First-principles data

At the DFT (r2SCAN) level, CrAlSi (space group I4mm, tetragonal) shows a mean atomic volume of 12.7 A^3/atom.
According to r2SCAN+rVV10, PaNb3O10 (space group P6mm, hexagonal) has a mean atomic volume of 13.5 A^3/atom.
According to DFT (r2SCAN), Ti2Ta2N5 (space group C2/m, monoclinic) has a mean atomic volume of 10.7 A^3/atom.
At the DFT (PBEsol) level, Cr8AlSi3B8 (space group Immm, orthorhombic) shows a mean atomic volume of 8.8 A^3/atom.
Experimentally, Ca2B2O5 (P21/c) has a volume of 12.04 Å³/atom (diffraction). According to DFT (r2SCAN), Ca2B2O5 (space group P21/c, monoclinic) has a mean atomic volume of 12.2 A^3/atom.
According to rev-vdW-DF2, Si2AsP (space group P-6m2, hexagonal) has a mean atomic volume of 21.8 A^3/atom.
In the lab, CaSi2 (P-3m1) shows a volume of 22.25 Å³/atom (diffraction). At the rev-vdW-DF2 level, 3R-CaSi2 (space group R-3m, rhombohedral) shows a mean atomic volume of 22.2 A^3/atom.
According to r2SCAN+rVV10, PdPt2P6 (space group Pbca) has a mean atomic volume of 15.6 A^3/atom.
At the r2SCAN+U level, TlCuO (space group P4/nmm) shows a mean atomic volume of 19.9 A^3/atom.
Experiment gives Ta2O5 (Pmmm) a volume of 12.73 Å³/atom (diffraction). At the r2SCANh level, Ta2O5 (space group C2, monoclinic) shows a mean atomic volume of 11.1 A^3/atom.
At the DFT (r2SCAN) level, InGaTeSe (space group R3m) shows a mean atomic volume of 31.3 A^3/atom.
According to r2SCAN+rVV10, RbTlCdSe3 (space group C2, monoclinic) has a mean atomic volume of 32.0 A^3/atom.